First-principles data

crystal	space group	method	mean atomic volume [A^3/atom]	measured
AgLi2AsTe4	I-42m	r2SCAN	30.3	-
MgBe2N2	P-3m1	HSE06	7.5	volume 7.70 Å³/atom (diffraction)
AgIn5Se8	P-42m	r2SCAN	29.1	volume 27.86 Å³/atom (diffraction)
ThS2	Fm-3m	PBEsol+SOC	23.9	ThS2 (Pnma): volume 22.25 Å³/atom (diffraction)